According to PET-MAD-S 1.6 (machine-learned potential), orthorhombic V3Mo13 (space group #38) has a lowest optical phonon at the zone centre (negative if imaginary) of 105.5 cm⁻¹.

At the MS0 level, rhombohedral Pd2Co3Ni2 (space group #160) shows a density of states within about 0.2 eV of the Fermi level of 0.791 states/eV per atom, a spin polarisation near the Fermi level of -55.83 % and a largest spin moment on one atom of 1.942 μB.

At the HSE06 hybrid DFT level, orthorhombic Y3Co3Sn (space group #63) (remark: doubtful: the cell isn't fully relaxed) shows a theoretical band gap of 0.0 eV.

At the r2SCAN meta-GGA level, orthorhombic Mn5Ir (space group #65) shows a volume of 14 Å³/atom.

According to DFT (PBEsol), MgTi3Ir4 (space group R-3m) has a volume of 15 Å³/atom.

According to r2SCAN+D3(BJ), tetragonal tellurium tetraiodide (TeI4) (space group #141) (+2.25% uniaxial deformation along [001], cell otherwise fixed) has an energy relative to the unstrained cell of 1.074 meV/atom and a uniaxial stress, positive in tension of 0.360 GPa.

At the HISS level, rhombohedral Mg2CoZn3 (space group #166) ([11-20], [1-100] shear strain component = +2.4%) (remark: doubtful: the cells may be in different spin or electronic states, so their differences needn't come from the stated change) shows a density of states within about 0.2 eV of the Fermi level of 0.407 states/eV per atom, an energy relative to the unstrained cell of 0.834 meV/atom and a shear stress of 1.090 GPa.

At the DFT (PBEsol) level, cubic Mn3Pt (space group #223) (++− spin pattern) shows a lattice constant a of 4.621 Å, a density of 12.12 g/cm³ and a mean distance to the nearest neighbour of 2.368 Å.

At the DFT (PBEsol) level, CaMg2BN3 (space group I4/mmm) shows a density of 2.789 g/cm³, a mean distance to the nearest neighbour of 1.819 Å, a lattice constant a of 4.571 Å, a lattice constant c of 16.12 Å and a mean distance from the Ca site to its first shell of neighbours of 2.212 Å.

According to SevenNet-0 (machine-learned potential), monoclinic Y2CoMnCSi2 (space group #8) (uniaxial [001] strain of -1%) has a volume of 16 Å³/atom.

At the HISS level, tetragonal Ni3Ga (space group #139) shows a density of states within about 0.2 eV of the Fermi level of 0.390 states/eV per atom and a mean Fermi velocity of 5.592 10⁵ m/s.

Experiment gives TaSe2 (P63/mmc) a = 3.46, c = 25.188 Å (4Hb). Experiment gives TaSe2 (α) a density of 8.6 g/cm³. At the r2SCAN+D3(BJ) level, 4H(b)-tantalum diselenide shows a lattice constant a of 3.469 Å, a lattice constant c of 25.22 Å, a density of 8.563 g/cm³, a mean distance to the nearest neighbour of 2.592 Å, a shortest distance from Se to its first shell of neighbours of 2.589 Å and a longest distance from Se to its first shell of neighbours of 2.596 Å.

According to r2SCAN meta-GGA, Cu2GaBSe4 (space group Ama2) (on the lattice of Cu2InBSe4) has a mean distance to the nearest neighbour of 2.236 Å and a mean distance from the Ga site to its 4 nearest neighbours of 2.487 Å.

At the MACE-MPA-0 (machine-learned potential) level, tetragonal BaSr2CaMg4Co4Cd8 (space group #139) shows a formation energy of 0.0 eV/atom.

According to PBEsol+SOC, orthorhombic Ti2CoAl3 (space group #65) has a density of states within about 0.2 eV of the Fermi level of 0.890 states/eV per atom, a largest spin moment on one atom of 0.784 μB and a largest orbital moment on one atom, in size of 0.058 μB.

According to PET-OMat-S (machine-learned potential), CuGeSiP3 (space group Cm) has a volume of 19 Å³/atom.

Experimentally, C5H12N2S (P21/c) at ambient pressure has a volume of 9.82 Å³/atom (293 K, diffraction). At the rVV10 level, monoclinic C5H12N2S (space group #14) (1 GPa) shows a volume of 8 Å³/atom.

According to vdW-DF, YGaO3 (space group P4mm) has a mean electron effective mass of 0.35 m_e.

At the MACE-MPA-0 (machine-learned potential) level, tetragonal Ir2PtNi (space group #123) shows a lowest optical phonon at the zone centre (negative if imaginary) of 88.97 cm⁻¹.

At the r2SCAN meta-GGA level, monoclinic Ti3V2N4 (space group #12) (4 GPa) shows an elastic Debye temperature of 842.3 K.

According to HSE06 hybrid DFT, HgMn3Se3Te (space group P3m1) (remark: not the ground state) has a theoretical band gap of 1.0 eV.

According to PET-MAD-S 1.6 (machine-learned potential), Rb4BeAsP (space group Cm) has a transverse speed of sound in a polycrystal of 1.446 km/s and an elastic Debye temperature of 144.9 K.

According to r2SCAN meta-GGA, In3Sc2N5 (space group C2/m) (+2% uniaxial strain along [001]) has a mean electron effective mass of 0.19 m_e.

According to r2SCAN meta-GGA, monoclinic PbSi6CGe6 (space group #8) (-0.5% (001) biaxial strain) has a volume of 20 Å³/atom.

At the MACE-MPA-0 (machine-learned potential) level, NaTaO2 (space group P63/mmc) shows a lowest optical phonon at the zone centre (negative if imaginary) of 63.89 cm⁻¹.

At the r2SCAN meta-GGA level, cubic Fe3Rh (space group #225) shows a volume of 13 Å³/atom.

At the r2SCAN meta-GGA level, hexagonal Zn4AlGaO7 (space group #194) (-1.5% (0001) biaxial strain) shows an energy relative to the unstrained cell of 5.443 meV/atom and a mean in-plane stress, positive in tension of -5.312 GPa.

At the DFT (PBEsol) level, orthorhombic MnPb4 (space group #69) (-1% (001) biaxial strain) (remark: not the ground state) shows a net magnetic moment of 0.0 μB/atom.

According to r2SCAN meta-GGA, tetragonal SrPbBi2 (space group #123) has a formation energy of -0.5 eV/atom.

At the WC level, cubic Ag3NO4 (space group #215) shows a volume of 13 Å³/atom.

According to Stillinger-Weber (force field), monoclinic Cd3Zn2Te4Se (space group #8) (1.5 GPa) has a volume of 29 Å³/atom.

In experiments on unstrained Te (P3121), the band gap is 0.32 eV (298 K). At the HSE06 hybrid DFT level, trigonal tellurium (Te) (space group #152) ([11-20], [1-100] shear strain component = +3.6%) shows a theoretical smallest direct gap of 0.985 eV, an energy relative to the unstrained cell of 1.000 meV/atom and a shear stress of 0.234 GPa.